Computed values

At the r²SCAN level, Y8Si11 (Imm2) (remark: with most of the surface rearranged) shows an elongation of the equilibrium shape of 1.07, a flatness of the equilibrium shape of 1.14, a share of the equilibrium shape on its main form of face of 44 %, a mean surface energy of the equilibrium shape of 1.11 J/m², a formation energy of a 5 nm particle of -0.602 eV per atom and a sphericity of the equilibrium shape of 0.93.

According to r²SCAN, the (101) surface plane of orthorhombic strontium tin oxide (Pnma) has a surface energy of 1.34 J/m².

According to r²SCAN, the (104) surface of BaCaMg2P2F2 (P4/nmm) has a surface energy of 0.60 J/m².

At the DD-r²SCANH with spin-orbit coupling level, tetragonal ZnGa2GeN4 (I-42m) shows a computed band gap of 3.43 eV. In the lab, ZnGa2GeN4 (alloy, P63mc) shows a band gap of 3.02 eV.